Calculated properties

Calculations on InSnAs (F-43m) with GGA-PBEsol (remark: doubtful; without LO-TO splitting) yield a highest Γ-point phonon frequency of 93 cm^-1.
In experiments on VS2 (P-3m1), the highest zone-centre phonon is 390 cm⁻¹ (powder, 5 K, far-infrared absorption in a CsI pellet). Calculations on VS2 (P63mc) with r²SCAN+rVV10 (remark: without LO-TO splitting) yield a highest Γ-point phonon frequency of 406 cm^-1.
With PET-OMat-S (machine-learned potential), we obtain for Hf2ZrIr6Pt3 (C2/m) (+1.5% biaxial strain in the (001) plane, other dimensions held) (remark: without LO-TO splitting) a highest Γ-point phonon frequency of 198 cm^-1.
Calculations on Hf2ZrPtS8 (C2/m) with GGA-PBEsol (remark: without LO-TO splitting) yield a highest Γ-point phonon frequency of 333 cm^-1.
Calculations on BiTeF (P63mc) with PBE0-1/3+SOC (remark: without LO-TO splitting) yield a highest Γ-point phonon frequency of 218 cm^-1.
Calculations on Be2Si2P3As (C2) with PET-OMAD-S (machine-learned potential) (remark: without LO-TO splitting) yield a highest Γ-point phonon frequency of 596 cm^-1.
Calculations on Sc6YInO12 (R-3) (on the lattice of Sc6YGaO12) with r²SCAN (remark: without LO-TO splitting) yield a highest Γ-point phonon frequency of 690 cm^-1.
With MACE-MPA-0 (machine-learned potential), we obtain for AgLaCuGa2 (I-4m2) (remark: without LO-TO splitting) a highest Γ-point phonon frequency of 183 cm^-1.
Calculations on Ti2AgCuAl2 (P-6m2) with MACE-MPA-0 (machine-learned potential) (remark: without LO-TO splitting) yield a highest Γ-point phonon frequency of 335 cm^-1.
With r²SCAN+D3(BJ), we obtain for calcium pyrovanadate (C2/m) (remark: without LO-TO splitting) a highest Γ-point phonon frequency of 939 cm^-1.
With GGA-PBEsol, we obtain for BeCdZn2S4 (R3m) (-3% biaxial strain in the (0001) plane) (remark: without LO-TO splitting) a highest Γ-point phonon frequency of 606 cm^-1.
With r²SCAN+D3(BJ)-ATM, we obtain for NaBa2AgBr6 (R3) (at 2 GPa) (remark: doubtful; without LO-TO splitting) a highest Γ-point phonon frequency of 230 cm^-1.
With GGA-PBEsol, we obtain for Y2Ir2Cu (Immm) (remark: without LO-TO splitting) a highest Γ-point phonon frequency of 221 cm^-1.
Calculations on Ba3OS2 (P-3m1) (+0.8% uniaxial strain along [1-100]) with GGA-PBEsol (remark: without LO-TO splitting) yield a highest Γ-point phonon frequency of 293 cm^-1.
Calculations on Zr2N (P-3m1) with r²SCAN (remark: without LO-TO splitting) yield a highest Γ-point phonon frequency of 489 cm^-1.
Calculations on AgGaPH (P3m1) with LDA (remark: without LO-TO splitting) yield a highest Γ-point phonon frequency of 1378 cm^-1.